Computed values

| Formula | Symmetry | Case | Method | Remark | Result | measured |
|---|---|---|---|---|---|---|
| SnGe | P-4m2 | Si substituting for Sn (site 1 of 2), 1 in 16 | DFT (LDA) | - | N(E) within ~0.4 eV of EF 0.096 states/eV per atom | - |
| ScPdIn2 | Cmcm | (001) slab, 3.6 Å film | DFT-PBEsol | - | surface energy γ 1.41 J m⁻² | - |
| In2AlNAs2 | I-4m2 | (100) slab, 4.0 Å film | optPBE-vdW | - | theoretical band gap 0.44 eV | - |
| NbWSnS6 | - | two-dimensional structure | mBEEF | - | N(E) within ~0.4 eV of EF 0.280 states/eV per atom | - |
| ScZn2 | P6/mmm | neutral Sc vacancy, 36-atom cell, Sc-rich | DFT-PBEsol | - | E_f 2.70 eV | - |
| Sn2GeSi9 | P1 | neutral native tin interstitial (Sn_i), 24-atom cell, from the pure elements | DFT-r2SCAN | doubtful | E_f 4.15 eV | - |
| Sr2GeO4 | P21/c | P substituting for O (site 1 of 4), 1 in 16 | DFT-HSE06 | - | mean separation between the doped site and its nearest neighbour (NN) 2.217 Å; relative change in volume per atom 6.057 % | - |
| Nb2VW | P4/mmm | substitutional zirconium on the vanadium site (Zr_V), 1 in 8 | AM05 | not the ground state; doubtful: it includes the strain energy of another functional's geometry | substitution energy E_sub 0.45 eV | - |
| ordered Ge0.625Si0.375 | Pm | substitutional manganese on the silicon site (Mn_Si) (site 2 of 3), 1 in 24 | DFT-r2SCAN | - | a-axis length 6.511 Å; b-axis length 3.929 Å; c-axis length 6.793 Å; ⟨d⟩ from the doped site to its 4 NNs 2.460 Å; relative change in volume per atom 0.341 % | - |
| rock-salt ZnSe | - | - | DFT-PBEsol | - | spectral reflectance at 589 nm 32.31 %; refractive index at 589 nm 3.610; optical constant k at λ = 589 nm 0.285; refractive index at 193 nm 1.054; optical constant k at λ = 193 nm 2.087 | ZnSe (F-43m): refractive index 2.4 (at 2500 nm) |
| orthorhombic Fe3B | - | - | PET-OMat-S (machine-learned potential) | - | average volume per atom 9.8 A^3/atom | - |
| ordered LaP0.2As0.8 | Immm | (100) slab, 6.5 Å film | DFT-r2SCAN | - | N(E) within ~0.2 eV of EF 0.480 states/eV per atom | - |
| MgYScAl | F-43m | - | PET-OMAD-S (machine-learned potential) | - | lowest q = 0 optical phonon frequency ν_opt (minus sign if imaginary) 179.1 cm⁻¹ | - |
| LaYRu4 | F-43m | neutral missing ruthenium atom (v_Ru), 24-atom cell, from the pure elements | DFT-HSE06 | doubtful: it includes the strain energy of another functional's geometry | E_f 1.30 eV | - |
| PtIn5 | I4/mcm | - | DFT-HSE06 | doubtful: it includes the strain energy of another functional's geometry | ΔEf -0.28 eV atom⁻¹ | - |
| ordered SnSe1.5Te0.5 | Pmn2_1 | two-dimensional structure, 1 layer | r2SCAN+D3(BJ) | - | energy of cleavage 0.30 J m⁻² | - |
| HfFeB4 | Cmmm | neutral carbon interstitial defect (C_i), 24-atom cell, from the pure elements | rMS-RPBEl | doubtful: it includes the strain energy of another functional's geometry | E_f 5.00 eV | - |
| La3IrPt2 | C2/m | (100) slab, 13.7 Å film | DFT-HSE06 | doubtful: it includes the strain energy of another functional's geometry | surface energy γ 1.02 J m⁻² | - |
| YRh2Zn4 | P4_2/mnm | (100) slab, 14.7 Å film | SOGGA | doubtful: it includes the strain energy of another functional's geometry | surface energy γ 1.84 J m⁻² | - |
| MnTe2 | Cmcm | Nb substituting for Mn, 1 in 8 | DFT (LDA) | - | N(E) within ~0.4 eV of EF 0.552 states/eV per atom; spin polarization near the Fermi level -6.81 %; total spin moment ms of the cell 2.189 μB; maximum site-projected spin moment 2.947 μB | - |
| HfTaVSi6 | P2 | Ga substituting for Si (next to 1 Hf, 5 Si, 1 Ta and 3 V), 1 in 24 | OFR2 | - | N(E) within ~0.4 eV of EF 0.296 states/eV per atom | - |
| GeP | R-3m | two-dimensional structure, 4 layers | HSE06+D3(BJ) | - | theoretical minimum direct band gap 1.872 eV | bulk GeP (C2/m): band gap 0.9 eV |
| anatase-type TaNO | - | (100) slab, 7.8 Å film | vdW-DF2 | - | valence band maximum below the vacuum level 6.68 eV | - |
| Pd2Ni | I4/mmm | - | DFT-PBEsol | - | lowest q = 0 optical phonon frequency ν_opt (minus sign if imaginary) 133.3 cm⁻¹ | - |